DFT results

We ran DFT (LDA) on RuCo in Pm3̄m and found that its energy of formation is 0.37 eV/atom. We ran DFT (r2SCAN) on ordered Ga₀.₇₅Al₀.₂₅N in Cm and found that its volume is 11.2 Å³/atom. We ran DFT-PBE on cubic barium titanium oxide in Pm3̄m and found that its volume is 13.0 Å³/atom. In experiments on it, the volume is 12.87 Å³/atom (diffraction). When Ta2O5 in Cmmm (-0.75% uniaxial strain along [010]) is calculated with DFT-PBEsol, the lattice constant a is 3.862 Å, the lattice constant b is 12.92 Å, the lattice constant c is 3.866 Å, the density is 7.609 g/cm³, the mean distance to the nearest neighbour is 1.934 Å and the shortest distance from Ta to its first shell of neighbours is 1.897 Å. Experiment gives unstrained Ta2O5 (α, tetragonal) a density of 8.53 g/cm³ (X-ray). When Ga₅N₂P₂As in R3m (uniaxial strain ∥ [0001]: -2%) is calculated with DFT-PBE, the volume is 17.5 Å³/atom. We ran DFT-PBE on IrNiCu in Fmm2 and found that its volume is 13.0 Å³/atom. When PbCd₂F₆ in I4/mmm (biaxial ε_∥ = +1.5%, (001) plane) is calculated with PET-MAD-S 1.6 (machine-learned potential), the volume is 14.6 Å³/atom. We ran DFT-PBEsol on CsCrP2Se7 in C2 (+1% uniaxial strain along [100], other dimensions held) and found that its calculated band gap is 0.74 eV. We ran PET-MAD-S 1.6 (machine-learned potential) on orthorhombic tungsten semicarbide (uniaxial strain ∥ [001]: +0.8%) and found that its volume is 12.5 Å³/atom. We ran DFT-PBEsol on Y₃AlN₄ in Pm3̄m and found that its volume is 13.2 Å³/atom. When Ge2V2Te5 in P-3m1 (P-3m1 order with 0% unlike pairs) is calculated with r²SCAN+rVV10 (remark: doubtful: it includes the strain energy of another functional's geometry), the energy relative to the P-3m1 order with 29% unlike pairs is -8.833 meV/atom. We ran DFT-PBE on Pt₃Hg₃In₂ in Pm and found that its density of states within about 0.2 eV of the Fermi level is 0.417 states/eV per atom. We ran DFT-PBEsol on Cs2CrCl4 in I4/mmm (+2% biaxial strain in the (001) plane, other dimensions held) and found that its mean distance to the nearest neighbour is 2.745 Å, its shortest distance from Cr to its first shell of neighbours is 2.390 Å and its longest distance from Cr to its first shell of neighbours is 2.567 Å. We ran PW91 on MnTaC₂ in Amm2 (remark: doubtful: it includes the strain energy of another functional's geometry) and found that its energy of formation is 0.47 eV/atom. We ran GW (G₀W₀@PBE) on PbSnO2 in P4mm and found that its calculated smallest direct gap is 2.323 eV. We ran DFT-PBEsol on α-rhombohedral boron and found that its lowest optical phonon at the zone centre (negative if imaginary) is 489.1 cm⁻¹, its mean electronic relative permittivity is 9.534 and its long-wavelength refractive index (mean over directions) is 3.088. When B (beta-rhombohedral, R-3m) is measured, the electronic permittivity is 8.4 (polycrystal, short-wavelength side of the 21 um absorption band). When B (phase not stated) is measured, the refractive index is 3.4.